ordered Sn<sub>0.5</sub>Si<sub>0.5</sub> in No. 216 | WC | mean atomic volume: 27 Å³/atom
ordered Ta<sub>0.5</sub>Nb<sub>0.5</sub> in No. 221, (110) face, t<sub>film</sub> = 9.3 Å | DFT (PBEsol) | work function: 4.7 eV
InAl<sub>2</sub>N<sub>2</sub>P in No. 156, (11-20) face, t<sub>film</sub> = 6.9 Å | PET-MAD-S 1.6 (machine-learned potential) | surface energy γ: 0.9 J/m^2
Nb<sub>3</sub>SbO<sub>10</sub> in No. 8 | DFT (PBEsol) | mass per unit volume: 4.715 g/cm³ | average distance from each atom to its closest neighbor: 1.905 Å | a-axis length: 10.15 Å | b: 3.819 Å | c lattice constant: 10.19 Å | β (conventional cell): 91.14 deg
HfZrTiN<sub>3</sub> in No. 156, neutral vacant titanium site, 24-atom cell, chemical potentials of the pure elements | MACE-MPA-0 (machine-learned potential) | formation energy E<sub>f</sub>: 3.0 eV
CoCu in P4/mmm | MEAM (force field) (remark: doubtful: the cell and its end members may not have kept one structure) | mixing enthalpy (reference states: Cu and Co, both in space group Fm-3m): 172.2 meV/atom
CdZnSSe in No. 156, copper atom occupying a zinc lattice site (site 3 of 3), 1 of 9 replaced | DFT (PBEsol) | a-axis length: 3.989 Å | c lattice constant: 20.29 Å | average bond length at the dopant site (4 nearest neighbors): 2.357 Å | atomic volume change ΔΩ/Ω<sub>0</sub>: -1.035 %
ordered Si<sub>0.625</sub>Ge<sub>0.375</sub> in No. 215, antimony atom occupying a silicon lattice site (next to 3 Ge and 1 Si), 10% Sb-doped | DFT (PBEsol) | computed highest occupied to lowest unoccupied eigenvalue gap: 0.000 eV
YSc<sub>4</sub>N<sub>5</sub> in No. 87, neutral vacant nitrogen site (next to 4 Sc and 2 Y), 40-atom cell, chemical potentials of the pure elements | DFT (PBEsol) | formation energy E<sub>f</sub>: 3.2 eV
Ba<sub>2</sub>HF<sub>3</sub> in No. 160, oxygen atom occupying a fluorine lattice site (site 3 of 3), 1 of 12 replaced | DFT (PBEsol) | computed max. energy gap near E<sub>F</sub>: 4.002 eV | computed highest occupied to lowest unoccupied eigenvalue gap: 0.000 eV
In in No. 139 | DFT (PBEsol) | mean atomic volume: 26 Å³/atom [observed: volume 26.14 Å³/atom (diffraction)]
In3GaSe4 in P3m1, Sb substituting for Se (site 4 of 4), under -2% of biaxial strain in the (0001) plane, 6.25% Sb | PBE+D3(BJ) | a-axis length: 3.883 Å | c lattice constant: 16.90 Å | average bond length at the dopant site (3 nearest neighbors): 2.841 Å | atomic volume change ΔΩ/Ω<sub>0</sub>: 1.049 %
BiSbSeTe2 in C2/m | PET-OMAD-S+D3(BJ) (machine-learned potential) (remark: without LO-TO splitting) | highest-frequency Γ mode without LO–TO splitting: 165 cm-1
ScCdInO<sub>4</sub> in No. 160 | SevenNet-l3i5+D3(BJ) (machine-learned potential) | C<sub>44</sub>: 26.18 GPa
SiO<sub>2</sub> in No. 152, neutral vacant silicon site, supercell size: 27 atoms | DFT-LDA | average outward movement of the atoms coordinating the defect site: -0.192 Å | greatest distance moved by any host atom: 0.696 Å
NiGe, (010) film, about 10 Å thick, with Pt for the outermost Ni | WC | density of electronic states g(E) within roughly 0.2 eV on either side of the Fermi level: 0.348 states/eV per atom
RhAl<sub>3</sub> in No. 221, (111) face, t<sub>film</sub> = 4.4 Å | WC (remark: doubtful: it includes the strain energy of another functional's geometry) | surface energy γ: 1.0 J/m^2
YNi<sub>2</sub>B<sub>2</sub>C in No. 139, neutral vacant carbon site, supercell size: 30 atoms | rev-vdW-DF2 | density of electronic states g(E) within roughly 0.4 eV on either side of the Fermi level: 0.408 states/eV per atom
Li<sub>3</sub>PS<sub>2</sub>Se<sub>2</sub> in No. 42 | DFT (PBE) | mean atomic volume: 22 Å³/atom
sphalerite (ZnS), (110) face, t<sub>film</sub> = 5.7 Å | PBE0@PBE | CBM depth below vacuum: 2.9 eV [observed: electron affinity 3.8 eV ((110) face, photoemission ionisation energy minus band gap)]
MgSc<sub>2</sub>GeO<sub>6</sub> in No. 14, fluorine atom occupying an oxygen lattice site (site 1 of 3), 1 of 24 replaced | HSE06 hybrid DFT | computed max. energy gap near E<sub>F</sub>: 3.921 eV | computed highest occupied to lowest unoccupied eigenvalue gap: 1.637 eV | net spin magnetization integrated over the cell: 1 Bohr magnetons | maximum site-projected spin moment: 0.131 Bohr magnetons
CdTeMoO6 in P-421m, sheet, 2 layers | rVV10 | CBM depth below vacuum: 5.0 eV
zinc blende SnC, (110) face, H-passivated thin film, t = 7.1 Å | HSE06+D3(BJ) | ionization potential (IP): 5.1 eV
CdBe<sub>3</sub>SSe<sub>3</sub> in No. 160, antimony atom occupying a sulfur lattice site, 1 of 4 replaced | MACE-MPA-0 (machine-learned potential) | substitution energy E<sub>sub</sub>: 2.8 eV
ordered In<sub>0.25</sub>Al<sub>0.75</sub>N in No. 8, (010) face, t<sub>film</sub> = 4.8 Å | DFT (PBEsol) | surface energy γ: 2.1 J/m^2
AlBAs2 in R3m, neutral As vacancy (next to 1 B), 28-atom cell, from the pure elements | PET-OMat-S (machine-learned potential) | formation energy E<sub>f</sub>: 1.5 eV
α-GeS, freestanding sheet, 2-layer | rev-vdW-DF2 | ionization potential (IP): 5.1 eV [observed: GeS (orthorhombic (GeS-type, Pnma)): ionisation energy 5.7 eV (photoemission)]
TaNbW<sub>2</sub>Se<sub>6</sub>S<sub>2</sub> in No. 6 | PET-OMat-S (machine-learned potential) (remark: doubtful: it includes the strain energy of another functional's geometry) | enthalpy of formation: -0.7 eV per atom
HfSn3S8 in R-3m, neutral Sn vacancy, 24-atom cell | r2SCAN meta-GGA | average outward movement of the atoms coordinating the defect site: -0.186 Å | greatest distance moved by any host atom: 0.822 Å
Ba<sub>2</sub>HfZrSO<sub>5</sub> in No. 74 | SevenNet-0 (machine-learned potential) | B<sub>0</sub>: 140 GPa
H-phase Ti<sub>2</sub>AlN | vdW-DF-C09 | density of electronic states g(E) within roughly 0.4 eV on either side of the Fermi level: 0.443 states/eV per atom
rock salt TiN in No. 225, neutral vacant titanium site, Ti-rich limit, 32-atom supercell | TPSS (remark: doubtful: it includes the strain energy of another functional's geometry) | formation energy E<sub>f</sub>: 3.6 eV